Computed values

SevenNet-0 (machine-learned potential) run on KLaHf2O6 (I-42m), (100) surface, 5.7 Å film finished: surface energy = 0.84 J/m2
LDA run on Re3N (P-6m2) finished: calculated band gap = 0.00 eV
PBEsol run on rock-salt RbH(110), film 6.3 angstroms in thickness finished: ionization potential = 3.06 eV
WC run on Ga₂Se₃, (010)-oriented film, thickness: approx. 12 Å finished: ionization potential = 5.24 eV
PET-MAD-S 1.6+D3(BJ) (machine-learned potential) run on In₆PAs₅ (No. 3), Si_As (site 3 of 3), 1 of 10 replaced finished: substitution energy = 1.62 eV
vdW-DF run on CdAl₂SnSb₄(010) (No. 8), film 9.0 angstroms in thickness finished: ionization potential = 4.65 eV
PBEsol run on ordered Sc₀.₆Al₀.₄N (No. 12) (remark: doubtful) finished: electron effective mass = 0.31 m_e
TPSS run on GaAlO₃(112̄0) (No. 160), film 7.7 angstroms in thickness finished: ionization potential = 6.75 eV
PBEsol run on NiB(001) (No. 63), film 5.9 angstroms in thickness finished: mean distance to the nearest neighbour = 1.920 Å, distance between the film's outermost nuclei = 4.355 Å, shortest distance between two atoms = 1.787 Å
r²SCAN run on ordered In₀.₆Ga₀.₂Al₀.₂P(010) (No. 44), film 6.0 angstroms in thickness (remark: doubtful: it includes the strain energy of another functional's geometry) finished: surface energy = 0.86 J/m2
r²SCAN run on face-centered cubic Ru, neutral Bᵢ, supercell size: 36 atoms finished: density of states within about 0.4 eV of the Fermi level = 0.985 states/eV per atom
r²SCAN run on GaP (R-3m), neutral P-on-Ga antisite, under +0.75% of biaxial strain in the (0001) plane, 28-atom cell, P-rich (remark: doubtful: it includes the strain energy of another functional's geometry) finished: formation energy = 1.74 eV
AM05 run on CoS2 (Pa-3), Se substituting for S, 12.5% Se (remark: doubtful) finished: net spin moment of the cell = 0.819 μB
PBE+D3(BJ) run on Li2Mg (Cmcm) finished: density of states within about 0.4 eV of the Fermi level = 0.488 states/eV per atom
r²SCAN run on Si finished: volume = 20.1 Å³/atom [expt.: volume 20.02 Å³/atom (diffraction)]
LDA (VWN) run on YPb3 (Pm-3m) finished: mean Fermi velocity = 5.715 10⁵ m/s